Simulation summary

PBE+D3 predicts that the copper indium aluminum selenide Cu₂InAlSe₄ (space group I-4) has a volume of 23.2 Å³/atom. In experiments on unstrained PtSe2 (P-3m1), the volume is 20.18 Å³/atom (diffraction). PBE+D3(BJ) gives 1T-platinum diselenide (-3% uniaxial strain along [1-100]) a volume of 19.6 Å³/atom. PBE predicts that the strontium titanium silicide SrTiSi₂ (space group Pmc2₁) (at 8 GPa) has a volume of 19.8 Å³/atom. Stillinger-Weber (force field) gives CdZnSSe (space group R3m) a volume of 23.8 Å³/atom.